PET-MAD-S 1.6 (machine-learned potential) predicts that Cd2V2O7 (C2/m) has a cell volume per atom of 14.0 Å³/atom. In experiments on Cd2V2O7 (P-1), the volume is 12.79 Å³/atom (296 K, diffraction).

r²SCAN gives CoPd3Si8 (Pmmm) a cell volume per atom of 14.9 Å³/atom.

HSE06@PBE gives the (010) LiSbSe2 surface (P2_1/m) (11.5 Å film) an ionisation energy of 5.21 eV.

GGA-PBE gives a neutral Si-on-W antisite defect (Si_W) (next to 1 Ge and 9 Si) in GeMoSi5W2 (Cm) (27-atom cell) a mean outward displacement of first-shell atoms from the defect site of 0.035 Å and a maximum displacement of a host atom from its unrelaxed position of 0.202 Å.

rev-vdW-DF2 gives N substituting for C (N_C) (next to 3 Mo and 3 Nb) in C3MoNbW (P3m1) (1 in 12) (remark: doubtful: it includes the strain energy of another functional's geometry) an energy of substitution of -2.04 eV.

GGA-PBE gives S substituting for N (S_N) in w-boron nitride (P6_3mc) (1 in 18) (remark: doubtful) a total magnetization of the cell of 0.312 μB and a maximum atom-resolved spin moment of 0.027 μB.

HSE06@PBE predicts that a (11-20) film of MgZnSe2 (about 8 Å thick, with O for the outermost Se) has a computed Eg of 3.23 eV.

MACE-MPA-0 (machine-learned potential) predicts that PtSeS (P21/c) (remark: doubtful: it relaxed to a cell whose proportions differ from the given one's by over 8%) has a cell volume per atom of 25.4 Å³/atom.